First-principles data

Formula & Space group & System & Method & Volume [Å³ per atom] & observed \\
\hline
Co$_{3}$Pd$_{4}$Ni & Pmm2 & +0.5% uniaxial strain parallel to [010] & DFT-PBEsol & 13 & - \\
Yb2NiPdSb2 & P-4m2 & - & SevenNet-l3i5 (machine-learned potential) & 23 & - \\
A15 V$_{3}$Co & - & +1% uniaxial strain parallel to [110] & DFT-r2SCAN & 12 & - \\
WO2F2 & Cmcm & - & r2SCAN+rVV10 & 12 & - \\
Na2LiGaF6 & Fm-3m & - & DFT-PBEsol & 11 & - \\
C$_{9}$Si$_{7}$ & P3m1 & - & GFN1-xTB (tight binding) & 11 & - \\
YTaN2O & P4mm & at 10 GPa & DFT-HSE06 & 13 & - \\
ferrous chloride & R$\bar{3}$m & - & rev-vdW-DF2 & 20 & volume = 21.91 Å³/atom (diffraction) \\
CdAsP & C2 & at p = 1.5 GPa & PET-OMAD-S (machine-learned potential) & 20 & - \\
Hg$_{4}$ZnSe$_{5}$ & R$\bar{3}$m & - & SevenNet-l3i5 (machine-learned potential) & 24 & - \\
ZrAu$_{4}$ & I4/m & - & PET-OMAD-S (machine-learned potential) & 17 & - \\
PtNi6Au & P4/mmm & -0.75% biaxial strain in the (001) plane & EAM (force field) & 12 & - \\
HgCoS$_{2}$ & R$\bar{3}$m & - & DFT-r2SCAN & 18 & - \\
TaNb$_{3}$P$_{4}$ & Cm & - & DFT-r2SCAN & 16 & - \\
ScAg$_{2}$O$_{4}$ & I4$_{1}$/a & +1% isotropic strain within the (001) plane & DFT-PBEsol & 11 & - \\
AuRhS$_{2}$ & P6$_{3}$/mmc & - & N12 & 19 & - \\
SiGe$_{7}$P$_{16}$ & R$\bar{3}$ & - & PET-OMat-S (machine-learned potential) & 18 & - \\
AgCuAl$_{2}$Se$_{4}$ & Amm2 & - & DFT-r2SCAN & 23 & - \\
In$_{5}$GaP$_{2}$As$_{4}$ & P4mm & at p = 3 GPa & DFT-r2SCAN & 21 & - \\
PtCuO$_{4}$ & I4$_{1}$md & - & DFT-PBEsol & 10 & - \\
Ba3CaTe2Se2 & Pm & - & DFT-r2SCAN & 37 & - \\
FeCoNi$_{6}$B$_{4}$ & Amm2 & at p = 8 GPa & PET-OMat-S (machine-learned potential) & 8 & - \\
In$_{3}$Al$_{4}$AsBi$_{6}$ & R3m & -0.8% uniaxial strain parallel to [0001] & GAM & 37 & - \\
Cu$_{2}$InAlS$_{2}$Se$_{2}$ & P1 & at p = 1.5 GPa & DFT-PBEsol & 21 & - \\